Calculated properties

Ba2MgH6 (P-3m1), cell parameters taken from Sr2MgH6 by DFT-HSE06 → theoretical smallest direct gap 3.854 eV
ZrPtSSe3 (P3m1), +2.25% biaxial strain in the (0001) plane by HISS+SOC → theoretical smallest direct gap 1.322 eV
Rb2LiIrF6 (Fm-3m) by GLLB-SC → theoretical smallest direct gap 4.044 eV
YNbO4 (yttrium niobate) (Cmc21), cell parameters taken from LaNbO4 by DFT-HSE06 → theoretical smallest direct gap 4.741 eV [lab value: unstrained YNbO4 (C2/c): band gap 4.1 eV (powder, absorption edge and luminescence excitation)]
Zr3GeO8 (P-43m) by DFT-HSE06 → theoretical smallest direct gap 5.763 eV
CuGaSTe (I212121) by revM11 → theoretical smallest direct gap 5.811 eV
AgBC4N4 (silver tetracyanoborate) (P-43m), -3% [001] uniaxial strain by mTASK → theoretical smallest direct gap 5.183 eV
InAlN2 (R3m), (10-10)-plane biaxial strain: +0.8% by DD-RSH-CAM → theoretical smallest direct gap 1.970 eV [lab value: Al0.5In0.5N (alloy, wurtzite, P63mc): optical gap 2.56 eV (film, sputtered on sapphire, degenerate n-type 10^20-10^21 cm-3, Burstein-Moss shifted)]
Mg2Cd2ZnTe5 (Imm2) by HLE17 → theoretical smallest direct gap 2.025 eV
NiPtAg2O4 (P2/m), +3% [010] uniaxial strain by DFT-HSE06 → theoretical smallest direct gap 2.183 eV, energy relative to the unstrained cell 8.581 meV/atom, uniaxial stress, positive in tension 7.143 GPa
K2NiF4-type dicalcium silicate, +3% biaxial strain parallel to (100), zero out-of-plane strain by DFT-HSE06 → theoretical smallest direct gap 6.700 eV, energy relative to the unstrained cell 20.80 meV/atom, mean in-plane stress, positive in tension 10.00 GPa
CaSnO3 (calcium stannate) (R-3), (0001)-plane biaxial strain: +2% by DFT-HSE06 → theoretical smallest direct gap 4.644 eV
Cd3Zn2Se2Te3 (R3m) by DFT-HSE06 → theoretical smallest direct gap 1.046 eV
LiTiNO (Pmmn) by DFT-HSE06 → theoretical smallest direct gap 2.256 eV
Li2ScTlS2Se2 (P1), -0.75% uniaxial strain along [010] by DD-r²SCANH → theoretical smallest direct gap 3.341 eV
HgGeF6 (R-3) by SCAN+rVV10 → theoretical smallest direct gap 3.329 eV
AgZnGaSe3 (Cm) by DFT-HSE06 → theoretical smallest direct gap 1.109 eV
Al5P2As2Sb (R3m) by evGW@r²SCAN → theoretical smallest direct gap 1.965 eV
ScInS2 (R-3m) by DFT-r2SCAN → theoretical smallest direct gap 1.550 eV
Ba2TlSbO6 (I4/m), at a pressure of 8 GPa by HSE12s+SOC → theoretical smallest direct gap 2.276 eV
AlIn3P4 (P-43m), -3% [111] uniaxial strain by PBE0 → theoretical smallest direct gap 2.621 eV [lab value: AlIn3P4 (alloy, P63mc): band gap 2.05 eV (nanostructure, 300 K, cathodoluminescence)]
SrS2 (strontium disulfide) (C2/c) by DFT-HSE06 → theoretical smallest direct gap 2.548 eV
YMg2SbO6 (R3), cell parameters taken from YCd2SbO6 by r²SCAN+D3(BJ) → theoretical smallest direct gap 3.617 eV
Ga3BP4 (R3m), at 10 GPa by DFT-PBEsol → theoretical smallest direct gap 0.881 eV
2H-ScCuO2 by DFT (LDA) → theoretical smallest direct gap 2.305 eV [lab value: ScCuO2 (3-layer polytype, R-3m): optical gap 3.88 eV (powder, UV-vis absorption spectra)]
PbSiGe2 (Pmm2), cell parameters taken from SnSiGe2 by HISS (remark: doubtful) → theoretical smallest direct gap 0.348 eV
K2NaLiSe2 (P-4m2), on the lattice of K2NaLiS2 by DFT (LDA) → theoretical smallest direct gap 2.885 eV
BiSbOS2 (P4/nmm), +1.5% biaxial strain in the (001) plane by rVV10 → theoretical smallest direct gap 0.367 eV
Mg4SeTe3 (R3m) by HISS → theoretical smallest direct gap 3.203 eV
BaLa2ZnS5 (I4/mcm) by DFT-HSE06 → theoretical smallest direct gap 2.330 eV
In2Te3 (indium(III) telluride) (R-3c) by MVS (remark: doubtful: the gap is so narrow that the bands may be crossed or inverted) → theoretical smallest direct gap 0.321 eV [lab value: In2Te3 (F-43m): smallest direct gap 1.14 eV (298 K)]
In3AlP3As (Amm2), (010)-plane biaxial strain: +1.2% by DD-RSH-CAM → theoretical smallest direct gap 1.498 eV